Formula, Space group, System, Method, Result, measured
Tl4SnTe3, R-3m, start: HSE06, G₀W₀@HSE06, least direct gap by G0W0 from HSE06 0.76 eV; excess of the least direct gap over the band gap by G0W0 from HSE06 0.39 eV, -
IrNi3Cs4O8, No. 38, "double counting: following, kelvin: 600", "PBEsol+DMFT at 600 K, paramagnetic", paramagnet's gap by DMFT 0.0 eV; paramagnet's largest lasting local moment along one axis by DMFT 1.0 μB; largest instantaneous local moment along one axis by DMFT 1.36 μB, -
KY2SbSe2, P-3m1, -, r2SCAN, formation energy -1.82 eV per atom, -
Sc2Fe3Be, P63/mmc, -, r2SCAN, formation energy -0.11 eV per atom, -
Rb7I5, No. 160, -, rev-vdW-DF2, volume 65.5 Å³ per atom, -
Cu2BiLaS4, No. 4, -, PBE, formation energy -0.85 eV per atom, -
SnNa2SiS4, No. 121, -, r2SCAN, formation energy -0.93 eV per atom, -
BaTaIr5B2, I4/mmm, -, PBE, formation energy -0.57 eV per atom, -
SnTiOs2, No. 225, -, r2SCAN, magnetic moment 0.00 μB per atom, -
LiOs2O6, P42/mnm, -, r2SCAN, volume 10.6 Å³ per atom, -
Ga2AuCuCa, No. 129, -, r2SCAN, density 7.72 g/cm³; energy above competing phases 37 meV/atom; cohesive energy 3.50 eV/atom; states at Fermi level 0.43 per eV per atom, -
Pb2OF2, No. 132, -, HSE06, volume 20.9 Å³ per atom, Pb2OF2 (P42/nmc): volume = 19.02 Å³/atom (diffraction)
Pd2ThLu, No. 38, -, PBE, volume 23.1 Å³ per atom, -
RaRb2F4, No. 55, -, r2SCAN, density 5.01 g/cm³; energy above competing phases 56 meV/atom; cohesive energy 4.25 eV/atom, -
MoSb2O6, No. 42, -, r²SCAN+D4, density 5.68 g/cm³; energy above competing phases 9 meV/atom, -
double perovskite ReCoBa2O6, -, -, r²SCAN+U, largest atomic moment 2.60 μB; magnetisation 0.18 T; lead of parallel spins over the best other order 33 meV per magnetic atom, -
beta-TiBr3, -, -, r²SCAN+U+rVV10, volume 29.0 Å³ per atom, TiBr3 (R-3): volume = 28.21 Å³/atom (diffraction)
SrI2, No. 12, -, r²SCAN+rVV10, calculated band gap 4.46 eV, -
MnBeCl4, No. 63, -, r²SCAN+U, magnetic moment 0.00 μB per atom, -
double perovskite Ba2NaIO6, -, -, r2SCAN, density 5.97 g/cm³; energy above competing phases -81 meV/atom; cohesive energy 4.36 eV/atom, -
Ca3In2Te4, R-3m, -, r2SCAN, magnetic moment 0.00 μB per atom, -
Mn5F16, No. 2, -, r²SCAN+U, formation energy -2.63 eV per atom, -
RbGeH3, No. 160, -, r2SCAN, volume 18.3 Å³ per atom, -
Al2FeB2, No. 69, -, r2SCAN, density 4.10 g/cm³; energy above competing phases 380 meV/atom; cohesive energy 4.66 eV/atom; states at Fermi level 0.28 per eV per atom, -
Mo2Cs3Br9, No. 160, -, r²SCAN+U+rVV10, magnetic moment 0.00 μB per atom, -
Mn2SrO4, No. 11, -, r²SCAN+U+rVV10, largest atomic moment 3.28 μB; magnetisation 0.00 T; lead of parallel spins over the best other order -52 meV per magnetic atom, -
La2SrH8, No. 71, -, HSE06, magnetic moment 0.00 μB per atom, -
orthorhombic perovskite NbKO3, -, -, r2SCAN, formation energy -2.78 eV per atom, "formation enthalpy = -1336 kJ/mol (orthorhombic perovskite, powder, 298 K, oxide melt solution calorimetry with thermochemical cycle)"
SnEu3I8, No. 6, -, r²SCAN+rVV10, density 5.95 g/cm³; energy above competing phases 33 meV/atom; cohesive energy 3.35 eV/atom, -
SnKSb, No. 186, -, rev-vdW-DF2, formation energy -0.37 eV per atom, -
IrNi, No. 141, -, PBE, volume 12.7 Å³ per atom, -
Sc3SiC4, No. 71, -, r2SCAN, magnetic moment 0.00 μB per atom, -